DFT results

At the DFT (r2SCAN) level, orthorhombic LaLu$_{3}$Se$_{4}$F$_{4}$ (space group Imm2, No. 44) shows a lowest zone-center optical phonon frequency (negative if imaginary) of 59.25 cm-1, a mean high-frequency relative permittivity of 6.021 and a long-wavelength index of refraction (isotropic average) of 2.454.
According to hybrid DFT (HSE06), trigonal TaTi$_{2}$C$_{2}$N (space group P3m1, No. 156) has a calculated electronic band gap of 0.00 eV.
According to AFQMC, orthorhombic KSnH (space group Ama2, No. 40) has an energy of cohesion of 2.423 eV atom⁻¹.
At the PET-OMat-S (machine-learned potential) level, orthorhombic Ni$_{5}$AuPd$_{2}$ (space group Cmmm, No. 65) shows a G$_{Hill}$ of 64.10 GPa, a Young's modulus (Voigt–Reuss–Hill average) of 171.7 GPa, a Γ-point frequency of the computational cell's topmost phonon branch of 259.4 cm-1, a mixing energy relative to Ni$_{3}$Pd and Au$_{3}$Pd in the I4/mmm structure of 50.13 meV per atom, a ν$_{VRH}$ of 0.340 and an aggregate compressional wave velocity V$_{P}$ of 4.833 km/s.
According to hybrid DFT (HSE06), cubic CsInF$_{3}$ (space group Fm$\bar{3}$m, No. 225) has a calculated electronic band gap of 3.71 eV.
According to hybrid DFT (HSE06), VSn (space group I4/mmm) has a D(E) averaged from about 0.2 eV below to about 0.2 eV above E$_{F}$ of 0.513 states/eV per atom and a ⟨v$_{F}$⟩ of 4.201 10⁵ m/s.
According to hybrid DFT (HSE06), β-HgS (space group F-43m) (+1.2% shear strain between [110] and [001]) has a calculated electronic band gap of 0.34 eV. When HgS (F-43m) is measured, the optical gap is 0.54 eV (film, absorption edge from transmission and reflection).
According to rVV10, trigonal ordered SnSe$_{1.25}$Te$_{0.75}$ (space group P3m1, No. 156) (remark: doubtful) has a D(E) averaged from about 0.4 eV below to about 0.4 eV above E$_{F}$ of 0.580 states/eV per atom.